Computed values

When NaCuSe [P4/nmm] is calculated with GGA-PBE, the ΔE_f is -0.6 eV per atom. When cubic LaNi2 [Fd-3m, No. 227] (in the HfNi2 lattice) is calculated with GGA-PBEsol (remark: without LO-TO splitting), the highest phonon wavenumber at q = 0 (without LO–TO splitting) is 358 cm^-1. When Cd2BeSeTe2 [P3m1] is calculated with revPBE+D3(BJ) (remark: doubtful; without LO-TO splitting), the highest phonon wavenumber at q = 0 (without LO–TO splitting) is 481 cm^-1. We ran PBE+U on AgFeGe2O6 [C222] and found that its total magnetic moment per atom is 0.0 μB per atom. When orthorhombic MgMnTe2 [Pmn2_1, No. 31] is calculated with PET-OMat-S+D3(BJ) (machine-learned potential) (remark: not the ground state), the mean atomic volume is 32 Å^3/atom. When NiAs-type NbS [P63/mmc] is calculated with DFT-LDA (remark: doubtful: it includes the strain energy of another functional's geometry), the relative energy vs. the P-6m2 polymorph is 375.1 meV per atom. We ran PBE0 on 2H delafossite AlCuO2 ((0001) biaxial strain, ε_∥ = +2.4%, ε_⊥ = 0) and found that its calculated direct band gap is 5.111 eV. When orthorhombic HfMoN3Ti [Imm2, No. 44] is calculated with SevenNet-0 (machine-learned potential), the lowest zone-center optical phonon frequency (negative if imaginary) is -99.75 cm^-1. We ran PET-OMat-S (machine-learned potential) on trigonal In4N3Sb [P3m1, No. 156] (remark: doubtful: the cell is unstable against strain in DFT) and found that its single-crystal elastic constant C11 is 123.0 GPa, its single-crystal elastic constant C12 is 61.39 GPa, its single-crystal elastic constant C13 is 28.87 GPa, its single-crystal elastic constant C33 is 76.02 GPa and its single-crystal elastic constant C44 is -12.60 GPa. We ran GW (G0W0 from PBE) on hexagonal Al2SSe [P-6m2, No. 187] (-1.5% (0001) biaxial strain) and found that its calculated energy band gap is 2.2 eV. We ran GGA-PBE on trigonal Al3CuNi [P3m1, No. 156] (+1.2% [1-100]/[0001] shear strain) and found that its density of electronic states g(E) within roughly 0.2 eV on either side of the Fermi level is 0.201 states/eV per atom, its strain energy E_s is 0.506 meV per atom and its shear stress σ_s is 0.975 GPa. We ran GGA-PBEsol on cubic Cs3Sb [Fm-3m, No. 225] (+2.4% axial strain along [110] at fixed cross-section) and found that its mean nearest-neighbor separation is 3.914 angstrom, its shortest center-to-vertex distance in the Sb coordination polyhedron is 3.912 angstrom and its maximum distance from Sb to its first-shell neighbors is 3.983 angstrom. When tetragonal InN2Sc [P4/nmm, No. 129] is calculated with AM05, the conduction-band effective mass is 0.30 m_e. We ran GGA-PBE on orthorhombic Ni3Pd [Cmmm, No. 65] (at 16 GPa) and found that its total magnetic moment per atom is 0.5 μB per atom. When Ni0.75Pd0.25 (alloy, Fm-3m) at ambient pressure is measured, the saturation moment per atom is 0.59 μB. When tetragonal As2Pd2Sr [I4/mmm, No. 139] is calculated with GGA-PBEsol, the (ρλ)_c is 11.06 10⁻¹⁶ Ω m². When tetragonal BaBiClSr [P4/mmm, No. 123] is calculated with r²SCAN, the lowest zone-center optical phonon frequency (negative if imaginary) is 21.64 cm^-1. We ran GGA-PBE on KSr2AsI2 [P-6m2] and found that its mean atomic volume is 39 Å^3/atom. We ran LAK on cubic CsF3Mo [Pm-3m, No. 221] and found that its density of electronic states g(E) within roughly 0.2 eV on either side of the Fermi level is 1.081 states/eV per atom. We ran rev-vdW-DF2 on monoclinic AsBaClMn [Cm, No. 8] and found that its mean atomic volume is 29 Å^3/atom. We ran PBE+D3(BJ) on trigonal Cd3Se4Zn [P3m1, No. 156] (-0.75% (0001) biaxial strain) and found that its harmonic mean of the directional hole effective masses is 0.203 m_e. We ran MACE-MPA-0 (machine-learned potential) on orthorhombic MoN2W [Pmm2, No. 25] (-1.5% strain applied along the [001] axis) and found that its mean atomic volume is 10 Å^3/atom. We ran GGA-PBEsol on alpha-GeTe [R3m, No. 160] (+1.5% (0001) biaxial strain) (remark: without LO-TO splitting) and found that its highest phonon wavenumber at q = 0 (without LO–TO splitting) is 110 cm^-1. Experiment gives unstrained GeTe (rhombohedral, R3m) a highest zone-centre phonon of 140 cm⁻¹ (A1 mode, Raman). When tetragonal CaO6Sn2Sr [P4/mmm, No. 123] is calculated with PW91, the mean atomic volume is 14 Å^3/atom. When cubic Ni4Si3SnV4 [P-43m, No. 215] (-0.8% strain applied along the [111] axis) is calculated with GGA-PBE, the largest on-site spin moment is 1.200 μ_B, the strain energy E_s is 0.583 meV per atom and the uniaxial tensile stress (negative in compression) is -1.569 GPa.